Within r²SCAN, δ′-NbN in P63/mmc (started as P63/mmc) is found to have a Θ_D (elastic) of 758.1 K. As measured, NbN (hexagonal epsilon-NbN, P63/mmc) has a Debye temperature of 738 K (ceramic, 300 K, from elastic constants, ultrasonic interferometry).
Al3Mn6TaAs3 in P-6m2 (-3.6% (0001) biaxial strain) was studied in GGA-PBEsol, where its net spin moment equals 0.76 Bohr magnetons per atom.
Pb2CGe in Cm was studied in GGA-PBEsol, where its density of states within about 0.4 eV of the Fermi energy equals 0.342 states/eV per atom.
FePb2 in P42/mnm was studied in r²SCAN, where its density of states within about 0.2 eV of the Fermi energy equals 0.743 states/eV per atom, its spin polarisation in the vicinity of the Fermi level equals -30.85 % and its highest spin moment of any atom equals 2.315 Bohr magnetons.